Calculated properties

- LuYIr6B4 in P6/mmm: DFT (PBE) ΔE_f -0.68 eV atom⁻¹
- BiNaSSe in R3m: PET-OMAD-S+D3(BJ) (machine-learned potential) V/N 23.6 Å^3/atom
- HgSe2Te2Zn3 in Pmm2, uniaxial [100] strain of +1.5%: r2SCAN meta-GGA V/N 27.2 Å^3/atom
- Te4Se5 in P1, +1.5% biaxial strain in the (100) plane: DFT (PBEsol) ΔE vs. the undeformed cell 2.200 meV per atom, mean in-plane stress σ_∥ (positive = tensile) 0.879 GPa
- CaMgMnO4 in Fmm2: DFT (PBEsol) ρ 4.071 g/cc, mean NN distance 1.920 Å, cell length a 5.138 Å, b-axis lattice constant 5.138 Å, lattice parameter c 11.33 Å, average Mg-site bond length (first coordination sphere) 2.013 Å
- LaMnSi2 in Cmcm: DFT (PBEsol) cell length a 4.108 Å, b-axis lattice constant 17.51 Å, lattice parameter c 3.992 Å, ρ 5.781 g/cc, mean NN distance 2.538 Å, minimum distance from La to its nearest neighbors 3.093 Å; vs measured: a = 4.191, b = 17.68, c = 4.073 Å (powder X-ray diffraction, on the paper's own axes)
- HfO6SnSr2 in P4/mbm: DFT (PBE) (remark: doubtful: it includes the strain energy of another functional's geometry) ΔE_f -2.75 eV atom⁻¹
- O2Ti in P3121: DFT (PBEsol) V/N 19.6 Å^3/atom; vs measured: O2Ti (P42/mnm): volume = 10.41 Å³/atom (diffraction)
- Li3Se2TaTe2 in Cc: r2SCAN meta-GGA (remark: doubtful) harmonic mean of the directional hole effective masses 1.225 mₑ
- cubic PbZrO3 in Pm-3m, started as Pmmm: DFT (PBE) V/N 14.6 Å^3/atom; vs measured: PbZrO3 (Pbam): volume = 14.27 Å³/atom (100 K, diffraction)
- V2Rh2Pd in Cmcm: DFT (PBE) magnetic moment 0.34 Bohr magnetons per atom
- Ruddlesden-Popper MoO4Sr2, external pressure of 6 GPa: DFT (PBEsol) density of states within about 0.2 eV of the Fermi energy 0.335 states/eV per atom
- RuCo6 in Cmcm: DFT (PBEsol) cell length a 7.003 Å, b-axis lattice constant 5.679 Å, lattice parameter c 8.040 Å, ρ 9.445 g/cc, mean NN distance 2.320 Å
- S4SnV, atomically thin sheet, with the lattice vectors of VSnSe4: vdW-DF-cx (remark: doubtful) spin polarisation in the vicinity of the Fermi level 62.98 %, largest single-site spin moment (m_max) 0.792 Bohr magnetons
- Si2SrY2 in P4mm: r2SCAN meta-GGA theoretical electronic band gap 0.24 eV
- In2SeTe, atomically thin sheet, under an in-plane biaxial strain of -1%: rSCAN (remark: doubtful) electron affinity (EA) 4.19 eV
- GeN8Si5 in Pm, (001) biaxial strain, ε = -1.5%: r2SCAN meta-GGA (remark: doubtful) ΔE vs. the undeformed cell 7.562 meV per atom
- BaO6SnSrZr in P4/nmm: rigid-ion Morse (force field) polycrystalline shear modulus in the Voigt-Reuss-Hill approximation 94.72 GPa, VRH Young's modulus 238.7 GPa, maximum zone-centre phonon frequency ω_max of the modelled cell 907.9 1/cm, total energy with respect to the F-43m-ordered phase -2.284 meV per atom, Voigt-Reuss-Hill Poisson ratio ν_VRH 0.260, v_L (polycrystal) 6.847 km s⁻¹
- Al6C10Hf3Ti3 in P-3m1: AM05 (remark: doubtful: it includes the strain energy of another functional's geometry) ΔE_f -0.53 eV atom⁻¹
- BiFe2O6Ru in R3: DFT (PBEsol) ΔE_f -1.18 eV atom⁻¹
- Fe3Ta in Fm-3m: DFT (PBE) magnetic moment 1.26 Bohr magnetons per atom
- MgN2Si in R3m: r2SCAN meta-GGA theoretical electronic band gap 2.12 eV; vs measured: MgN2Si (Pna21): band gap = 5.6 eV (X-ray emission and absorption)
- InMg5 in P-62m, (0001) biaxial strain, ε = +1.6%: DFT (PBE) strain perpendicular to the (0001) plane -1.307 %
- CaMg3O8 in R-3: DFT (PBE) ΔE_f -1.70 eV atom⁻¹
- CuIn in P4/mmm, initial space group Cmmm: PET-OMAD-S (machine-learned potential) V/N 16.6 Å^3/atom
- BiGaIn2O6 in R3: PBE0 theoretical electronic band gap 3.87 eV
- Th2ZnN3 in Immm: r2SCAN meta-GGA ΔE_f -1.38 eV atom⁻¹
- AgI3Na2 in P-3m1, (0001) biaxial strain, ε = +0.8%: HSE06@PBE theoretical min. direct gap 3.596 eV
- Mo2Se3Te5W2 in P3m1: GLLB-SC (remark: doubtful: the gap is so narrow that the bands may be inverted) m_e* 0.64 mₑ
- N2RuTa in P-6: DFT-LDA (remark: doubtful: it includes the strain energy of another functional's geometry) ΔE_f -0.89 eV atom⁻¹
- Cd4PbS5 in C2/m: DFT-LDA ΔE_f -0.75 eV atom⁻¹
- As2GeS2Te2 in I-4m2: DFT (PBE) density of states within about 0.2 eV of the Fermi energy 0.360 states/eV per atom